DFT results

Sn2HfY2Pb6Te13 (space group No. 2); HSE06; calculated minimum vertical gap between the valence and conduction bands: 1.50 eV
MgY2GeO6 (space group No. 146); HSE06; calculated minimum vertical gap between the valence and conduction bands: 6.52 eV
Ba2Ge3SiO10 (space group No. 7); HSE06; calculated minimum vertical gap between the valence and conduction bands: 5.35 eV; crystal density: 4.32 g/cm³; energy above the lowest-energy combination of other phases: 28 meV/atom
HfThSi2O8 (space group No. 15); HSE06; calculated minimum vertical gap between the valence and conduction bands: 7.16 eV; calculated SOC-corrected band gap: 7.10 eV
K2SeS4 (space group No. 2); HSE06+D3; calculated minimum vertical gap between the valence and conduction bands: 2.10 eV; crystal density: 2.60 g/cm³
Sr4Sb2O (space group Pnma); HSE06; calculated minimum vertical gap between the valence and conduction bands: 1.71 eV
Ti2TaNb2O7(PO4)3 (space group P1); HSE06; calculated minimum vertical gap between the valence and conduction bands: 3.68 eV
GaAl3O6 (space group Pna21); HSE06; calculated minimum vertical gap between the valence and conduction bands: 5.90 eV; vs experimental value: GaAl3O6 (alloy, R-3c): band gap 7.88 eV (film, XPS energy-loss onset)
MoY6O12 (space group No. 148); HSE06; calculated minimum vertical gap between the valence and conduction bands: 3.72 eV
GaBa2SbO6 (space group No. 225); HSE06; calculated minimum vertical gap between the valence and conduction bands: 2.14 eV; calculated SOC-corrected band gap: 2.14 eV
Zn3B4O9 (space group Cmm2); HSE06; calculated minimum vertical gap between the valence and conduction bands: 5.83 eV; crystal density: 4.95 g/cm³; energy above the lowest-energy combination of other phases: 114 meV/atom; vs experimental value: Zn3B4O9 (P-1): density 4.22 g/cm³ (triclinic crystalline form)
LiCs2PO4 (space group No. 62); HSE06; calculated minimum vertical gap between the valence and conduction bands: 6.04 eV
Al2Ca3Te2O12 (space group No. 1); HSE06; calculated minimum vertical gap between the valence and conduction bands: 4.21 eV
Na2Si2O5 (space group I-4c2); HSE06; calculated minimum vertical gap between the valence and conduction bands: 5.46 eV
Mg25Cs2Te26 (space group No. 115); HSE06; calculated minimum vertical gap between the valence and conduction bands: 2.43 eV
BaPbAl4O14B4 (space group No. 148); HSE06; calculated minimum vertical gap between the valence and conduction bands: 6.10 eV
YLuCaO4 (space group No. 62); HSE06; calculated minimum vertical gap between the valence and conduction bands: 5.15 eV; calculated SOC-corrected band gap: 5.13 eV
rhombohedral GeSe (space group R3m); HSE06; calculated minimum vertical gap between the valence and conduction bands: 0.52 eV; calculated SOC-corrected band gap: 0.49 eV; vs experimental value: GeSe (Pnma): smallest direct gap 1.15 eV (single crystal, room-temperature absorption); GeSe (orthorhombic, Pnma): band gap 1.16 eV
GdLu6AlMo12O48 (space group P1); HSE06; calculated minimum vertical gap between the valence and conduction bands: 5.35 eV
Sr4As2O (space group P4/nmm); HSE06; calculated minimum vertical gap between the valence and conduction bands: 1.67 eV
VInI3 (space group No. 194); HSE06; calculated minimum vertical gap between the valence and conduction bands: 2.80 eV
Ga6Ca5O14 (space group No. 9); HSE06; calculated minimum vertical gap between the valence and conduction bands: 3.76 eV
Cd2SCl2 (space group No. 164); HSE06+D3; calculated minimum vertical gap between the valence and conduction bands: 3.18 eV; calculated SOC-corrected band gap: 3.01 eV; crystal density: 4.88 g/cm³; energy above the lowest-energy combination of other phases: 26 meV/atom
GaMg2AgSe4 (space group No. 31); HSE06; calculated minimum vertical gap between the valence and conduction bands: 2.55 eV; calculated SOC-corrected band gap: 2.45 eV; crystal density: 4.35 g/cm³; energy above the lowest-energy combination of other phases: 3 meV/atom
In2Ba3O6 (space group No. 167); HSE06; calculated minimum vertical gap between the valence and conduction bands: 4.27 eV; calculated SOC-corrected band gap: 3.98 eV; vs experimental value: In2Ba3O6 (tetragonal, I4/mmm): band gap 2.8 eV (powder)
Sr2B2N3I (space group No. 4); HSE06; calculated minimum vertical gap between the valence and conduction bands: 3.20 eV
As2O5 (space group Pnma); HSE06; calculated minimum vertical gap between the valence and conduction bands: 2.99 eV
DyNaO2 (space group No. 141); r2SCANh (remark: 4f levels left out); calculated minimum vertical gap between the valence and conduction bands: 5.68 eV
PbSiC2 (space group No. 122); HSE06; calculated minimum vertical gap between the valence and conduction bands: 2.21 eV
TiSi2O6 (space group No. 61); r2SCAN; calculated minimum vertical gap between the valence and conduction bands: 3.88 eV
molybdenum trioxide (MoO3) (space group No. 60); HSEsol; calculated minimum vertical gap between the valence and conduction bands: 2.64 eV; crystal density: 4.44 g/cm³; vs experimental value: MoO3 (Pnma): density 4.696 g/cm³ (299 K); MoO3 (orthorhombic alpha-MoO3, Pnma): smallest direct gap 3.2 eV (nanostructure, diffuse reflectance spectroscopy)
V4O9 (space group C2/c); r2SCAN+U; calculated minimum vertical gap between the valence and conduction bands: 0.92 eV